Calculated properties

1. HfNi₂As₂ (#139): PBEsol formation energy from the elements -0.47 eV atom⁻¹
2. CeRu₂Sb₂ (#139): LDA formation energy from the elements -0.35 eV atom⁻¹
3. BaCaScTiO₆ (#216): MS-B86bl formation energy from the elements -2.86 eV atom⁻¹
4. SrVMnP2 (I-4m2): PBEsol (remark: doubtful) formation energy from the elements -0.84 eV atom⁻¹
5. YSc₃Ru₆Ni₂ (#160): r2SCAN formation energy from the elements -0.41 eV atom⁻¹
6. Y₂Co₄In₃ (#164): PBEsol formation energy from the elements -0.13 eV atom⁻¹
7. ZrMo₂S₈ (#12): r2SCAN-L (remark: doubtful: it includes the strain energy of another functional's geometry) formation energy from the elements -0.66 eV atom⁻¹
8. Mo5CoPd3Pt (Pmm2): r2SCAN formation energy from the elements 0.01 eV atom⁻¹
9. Ta₂CrRu (#225): r2SCAN formation energy from the elements -0.26 eV atom⁻¹
10. FePt (#166): r2SCAN formation energy from the elements -0.19 eV atom⁻¹; vs experiment: FePt (P4/mmm): formation enthalpy -0.2384 eV/atom (high-temperature direct synthesis calorimetry)
11. AgCuHgGeSe₄ (#39): mBEEF (remark: doubtful: it includes the strain energy of another functional's geometry) formation energy from the elements -0.18 eV atom⁻¹
12. Au₃BiTe₄ (#12): PET-OMat-S (machine-learned potential) formation energy from the elements -0.11 eV atom⁻¹
13. TiV4W (F-43m): PET-OMat-S (machine-learned potential) formation energy from the elements -0.04 eV atom⁻¹
14. Nb₅Pb (#65): PET-MAD-S 1.6 (machine-learned potential) formation energy from the elements 0.05 eV atom⁻¹
15. Nb₂Ge (#139): RPA@r2SCAN formation energy from the elements -0.32 eV atom⁻¹
16. Hg2Cd3Te5 (R3m): PET-MAD-S 1.6 (machine-learned potential) formation energy from the elements -0.43 eV atom⁻¹
17. FeNb₂S₆ (#9): r2SCAN+rVV10 formation energy from the elements -1.00 eV atom⁻¹
18. Cd₂Zn₂S₃Te (#160): r2SCAN formation energy from the elements -0.72 eV atom⁻¹
19. C6H14N2Te10 (P-1): r2SCAN+D4 formation energy from the elements 0.25 eV atom⁻¹
20. Sc2MnCuAl4 (Amm2): LDA (remark: doubtful: it includes the strain energy of another functional's geometry) formation energy from the elements -0.38 eV atom⁻¹
21. Lu₂CoGa₈ (#123): r2SCAN formation energy from the elements -0.47 eV atom⁻¹
22. LaW₂SiGeC (#99): r2SCAN formation energy from the elements -0.41 eV atom⁻¹
23. BaAgPO₄ (#82): SevenNet-0 (machine-learned potential) formation energy from the elements -2.16 eV atom⁻¹
24. BaLaBS₄ (#12): LAK (remark: doubtful: it includes the strain energy of another functional's geometry) formation energy from the elements -1.88 eV atom⁻¹